1. Li₄PbSe₂I₂ (P4/mmm, #123): MACE-MPA-0 (machine-learned potential) lowest optical phonon at the zone centre (negative if imaginary) 15.09 cm⁻¹
2. GaAl₂BN₄ (P3m1, #156): revTPSS hole mass (harmonic mean over directions) 0.706 m_e
3. HgS (P63mc): PBEsol volume 25.5 Å³ per atom [lab value: HgS (F-43m): volume 25.05 Å³/atom (diffraction)]
4. Ba₂Pd₄PBi₃ (P4mm, #99): PBE energy of formation -0.55 eV per atom
5. InGa₂N₃ (Cm, #8), -2% strain applied along the [010] axis: PW91 (remark: doubtful) hole mass (harmonic mean over directions) 0.185 m_e
6. WS₂ (P6₃/mmc, #194), (0001) in-plane biaxial strain of +2.4%: LDA mean electronic relative permittivity 12.20, long-wavelength refractive index (mean over directions) 3.492 [lab value: unstrained WS2 (3R, R3m): electronic permittivity 6.8 (along c, 77 K, derived from reflectance at 0.83 um, liquid-nitrogen temperature); unstrained WS2 (layered, uniaxial, P63/mmc): refractive index 2.44 (at 1550 nm, along c, spectroscopic ellipsometry)]
7. wurtzite HgTe: PBE volume 36.8 Å³ per atom [lab value: HgTe (F-43m): volume 33.85 Å³/atom (diffraction)]
8. Cu₂NiSe₃ (P6̄m2, #187), under an applied pressure of 4.5 GPa: rVV10 density of states within about 0.4 eV of the Fermi level 0.635 states/eV per atom, spin polarisation near the Fermi level -11.02 %, largest spin moment on one atom 0.319 μB
9. NaCrO₂ (C2/m, #12): r2SCAN lattice constant a 5.119 Å, lattice constant b 2.988 Å, lattice constant c 5.567 Å, density 4.391 g/cm³, mean distance to the nearest neighbour 2.095 Å, β of the conventional cell 108.1 °
10. SnGeS2 (P4mm): rev-vdW-DF2 (remark: without LO-TO splitting) top optical phonon 204 cm⁻¹
11. CdS (P6₃mc, #186), (101̄0) in-plane biaxial strain of +1%: PET-MAD-S 1.6+D3(BJ) (machine-learned potential) volume 25.2 Å³ per atom [lab value: unstrained CdS (F-43m): volume 24.81 Å³/atom (diffraction)]
12. TiGeSi (P2), at 12 GPa: PBE longest distance from Si to its first shell of neighbours 3.206 Å, change in volume -7.763 %
13. Au₂In (I4/mmm, #139): MACE-MPA-0 (machine-learned potential) elastic constant C44 16.26 GPa, Poisson's ratio (Hill average) 0.417, longitudinal speed of sound in a polycrystal 2.832 km/s, transverse speed of sound in a polycrystal 1.066 km/s, elastic Debye temperature 132.7 K
14. Sr₂PH (P3m1, #156): rSCAN mean electron mass 1.39 electron masses
15. B3NP2 (Imm2): PBEsol longitudinal speed of sound in a polycrystal 12.09 km/s, transverse speed of sound in a polycrystal 7.765 km/s, elastic Debye temperature 1198 K
16. TaO (Pm3̄m, #221): r2SCAN+rVV10 volume 12.3 Å³ per atom [lab value: TaO (Fm-3m): volume 10.50 Å³/atom (diffraction)]
17. ordered W₀.₅Mo₀.₅SeTe (Imm2, #44): PBE+D3(BJ) lattice constant a 3.389 Å, lattice constant b 26.75 Å, lattice constant c 5.843 Å, density 8.689 g/cm³, mean distance to the nearest neighbour 2.593 Å, shortest distance from W to its first shell of neighbours 2.538 Å
18. zinc-blende CuCl (F-43m), +1.5% biaxial strain in the (110) plane: PBE+D3(BJ) theoretical smallest direct gap 0.543 eV [lab value: unstrained CuCl (F-43m): band gap 3.4 eV]
19. PtCoGeSi (Pm, #6): SevenNet-l3i5 (machine-learned potential) lowest optical phonon at the zone centre (negative if imaginary) 51.48 cm⁻¹
20. Ta₅MoN₆ (P6̄m2, #187): SCAN density of states within about 0.4 eV of the Fermi level 0.166 states/eV per atom
21. Sn₂ZnF₆ (Immm, #71): LDA (remark: doubtful: it includes the strain energy of another functional's geometry) energy of formation -2.34 eV per atom
22. GeSi5N8 (Pm), -3% biaxial strain in the (010) plane: r2SCAN longest distance from Si to its first shell of neighbours 1.741 Å, strain normal to the (010) plane 1.421 %
23. GeSiO₃ (Amm2, #38): r2SCAN energy of formation -2.02 eV per atom
24. Pt₂AgZn (Pmmm, #47), (100) in-plane biaxial strain of +1%: optB88-vdW volume 15.9 Å³ per atom